Simulation summary

Task: estimate the HSE03 result for a (100)-oriented CsSbF4 surface [C2, #5] (3.8 Å film).
Answer: computed energy band gap 5.4 eV

Q: What does DFT-HSE06 give for a (110)-oriented ordered Hf0.75Zr0.25C surface [P4/mmm, #123] (9.2 Å film)?
A: The computed energy band gap is 0.0 eV.

Task: estimate the HISS result for a (11-20)-oriented Sc4Ag2ZnGa surface [R-3m, #166] (9.5 Å film).
Answer: computed energy band gap 0.0 eV

Q: What does DFT-HSE06 give for a (11-20)-oriented Sc2AsS surface [R-3m, #166] (9.3 Å film)?
A: The computed energy band gap is 0.0 eV.

Q: What does DFT-HSE06 give for a (11-20)-oriented Sc4Ir3Ag surface [R-3m, #166] (4.6 Å film)?
A: The computed energy band gap is 0.0 eV.

Experimentally, bulk EuAuAs (P63/mmc) has a band gap of 0 eV (metallic, no gap).
Task: estimate the DFT-HSE06 result for a (11-20)-oriented EuAuAs surface [P63/mmc, #194] (4.4 Å film) (remark: doubtful).
Answer: computed energy band gap 0.8 eV

Q: What does DFT (LDA) give for a film with its surfaces parallel to the (100) planes of SrMg2Ag4 (about 11 Å thick (on the ordered crystal's own axes), with Pd for the outermost Ag)?
A: The computed energy band gap is 0.0 eV.

Q: What does DFT-r2SCAN give for a (110)-oriented Ag2CuIn4 surface [C2/m, #12] (4.1 Å film)?
A: The computed energy band gap is 0.0 eV.

Q: What does r2SCAN+rVV10 give for CoRhPtAl4 [C2/m, #12]?
A: The computed energy band gap is 0.0 eV.

Q: What does HSE03 give for ordered ZrS1.5Se0.5 [C2/m, #12]?
A: The computed energy band gap is 1.2 eV.

Q: What does DFT-HSE06 give for a (11-20)-oriented Ba2Au2SnAs surface [P-6m2, #187] (4.6 Å film)?
A: The computed energy band gap is 0.0 eV.

Task: estimate the DFT-HSE06 result for a film with its surfaces parallel to the (100) planes of AgAlO2 (about 11 Å thick, with Cu for the outermost Ag).
Answer: computed energy band gap 1.5 eV

Q: What does LAK give for Ag4Ge2S4TeSe [Cm, #8]?
A: The computed energy band gap is 1.1 eV.

Q: What does DFT-HSE06 give for KMnF3 [I4/mcm, #140] (remark: not the ground state)?
A: The computed energy band gap is 3.9 eV.

Task: estimate the HSEsol+SOC result for a (101)-oriented SrRuZnP surface [P4/nmm, #129] (11.1 Å film).
Answer: computed energy band gap 0.0 eV

Q: What does WC give for LaGaTeSe [Pm, #6]?
A: The computed energy band gap is 1.3 eV.

Q: What does BLYP give for a (10-10)-oriented Sc4RhCu2Ga surface [R-3m, #166] (6.6 Å film)?
A: The computed energy band gap is 0.0 eV.

Task: estimate the HSE12s result for SmScSi [I4/mmm, #139].
Answer: computed energy band gap 0.0 eV

Task: estimate the PBEsol+DMFT result for the (010) surface of SrRh2B2 [Fddd] (9.3 Å film).
Answer: computed energy band gap 0.0 eV

Task: estimate the DFT-HSE06 result for FeCoNi6 [Cmcm, #63].
Answer: computed energy band gap 0.0 eV

Q: What does DFT-PBEsol give for a (110)-oriented Ti5RuFe4 surface [P4/mmm, #123] (8.3 Å film)?
A: The computed energy band gap is 0.0 eV.

Q: What does DFT-HSE06 give for a (100)-oriented SrScIn surface [P4/nmm, #129] (12.3 Å film)?
A: The computed energy band gap is 0.3 eV.

Q: What does DFT-HSE06 give for AgFeAsO4 [I-4, #82]?
A: The computed energy band gap is 1.7 eV.

Q: What does HSEsol give for a (100)-oriented TiTa2Ge2 surface [P4/mbm, #127] (10.1 Å film)?
A: The computed energy band gap is 0.0 eV.

Task: estimate the DFT-r2SCAN result for VW3B8 [P6/mmm].
Answer: computed energy band gap 0.0 eV

Q: What does DFT-HSE06 give for a (10-10)-oriented Y3PdAl5 surface [P-62m, #189] (18.1 Å film)?
A: The computed energy band gap is 0.0 eV.

Task: estimate the HISS result for a film with its surfaces parallel to the (110) planes of CsSnS3 (about 7 Å thick).
Answer: computed energy band gap 3.6 eV

Q: What does DFT-HSE06 give for a (10-11)-oriented Ir3Zn2 surface [R-3m, #166] (9.4 Å film)?
A: The computed energy band gap is 0.0 eV.

Q: What does DFT-HSE06 give for In4Al4P6SbAs [Cm, #8]?
A: The computed energy band gap is 0.8 eV.

Task: estimate the DFT-HSE06 result for a (110)-oriented Mo3Cr4 surface [I4/mmm, #139] (8.4 Å film).
Answer: computed energy band gap 0.0 eV

Task: estimate the HSE03+SOC result for a film with its surfaces parallel to the (11-20) planes of Co2NiSi3 (about 8 Å thick ({110} on the underlying cubic axes), with Mn for the outermost Co).
Answer: computed energy band gap 0.0 eV

Q: What does DFT-HSE06 give for MgCdIr2Rh2Al2 [P-4m2, #115]?
A: The computed energy band gap is 0.0 eV.